DFT results

We ran r2SCAN+rVV10 on Sc4Sb2PSe (P4/mmm) and found that its calculated VBM–CBM gap is 0.00 eV. When As4Te3 (R-3m) is calculated with M06-SX, the calculated VBM–CBM gap is 0.00 eV. We ran r2SCAN meta-GGA on GeO2 (P21/c) and found that its calculated VBM–CBM gap is 3.94 eV. In experiments on GeO2 (rutile, P42/mnm), the band gap is 4.68 eV (10 K, optical absorption). We ran HSE06 hybrid DFT on Ni3Pt4Cu (P4/mmm) (at 5 GPa) and found that its calculated VBM–CBM gap is 0.00 eV. When In2H2FBr3 (P3m1) is calculated with DFT-LDA, the calculated VBM–CBM gap is 0.64 eV. We ran HSE06 hybrid DFT on BaCuAlF6 (P312) (at 1.5 GPa) and found that its calculated VBM–CBM gap is 3.48 eV. When WPtGe (Pnma) (on the lattice of TiPtGe) is calculated with HSE06 hybrid DFT, the calculated VBM–CBM gap is 0.00 eV. When CsZn4Sb2As (P4/mmm) is calculated with HSE06 hybrid DFT, the calculated VBM–CBM gap is 0.00 eV. We ran r2SCAN+D3(BJ) on In6N4PAs (P3m1) (at 2 GPa) and found that its calculated VBM–CBM gap is 0.00 eV. When C2H8N4O3 (P21/c) (at 1 GPa) is calculated with optB86b-vdW, the calculated VBM–CBM gap is 5.24 eV. When Ru5Mo3 (P4/mmm) (on the lattice of W5Mo3) is calculated with AM05, the calculated VBM–CBM gap is 0.00 eV. We ran HSE06 hybrid DFT on WNb10 (C2/m) and found that its calculated VBM–CBM gap is 0.00 eV. We ran r2SCAN+D4 on RbMg4Bi3 (P4/mmm) and found that its calculated VBM–CBM gap is 0.85 eV. When CdSnO3 (R-3) (at 10 GPa) is calculated with SCAN0, the calculated VBM–CBM gap is 4.16 eV. In the lab, CdSnO3 (ilmenite, R-3) at ambient pressure shows a band gap of 3.07 eV. We ran HSE06 hybrid DFT on TiNiCu2 (P21/m) and found that its calculated VBM–CBM gap is 0.00 eV. We ran optB88-vdW on Cu2SnTe3 (Imm2) (+1% biaxial strain in the (010) plane) and found that its calculated VBM–CBM gap is 0.00 eV.